Simulation summary

Q: What does RPBE give for yttrium tantalate (P-4m2) (remark: doubtful)?
A: The CBM effective mass is 0.72 m_0.

Q: What does MACE-MPA-0 (machine-learned potential) give for Bi2RuFeO6 (C2/m) (pressurized to 3 GPa)?
A: The average volume per atom is 12.7 A^3/atom.

Q: What does SevenNet-l3i5+D3(BJ) (machine-learned potential) give for MgHgBr4 (P-4m2) (remark: without LO-TO splitting)?
A: The highest phonon wavenumber at q = 0 (without LO–TO splitting) is 317 cm⁻¹.

Task: estimate the DFT (PBE) result for polar orthorhombic zirconia (biaxially strained by -2.4% in the (100) plane).
Answer: calculated direct gap Eg,dir 3.921 eV
Experimentally, unstrained ZrO2 (monoclinic, P21/c) has a smallest direct gap of 5.3 eV (electron energy loss spectroscopy).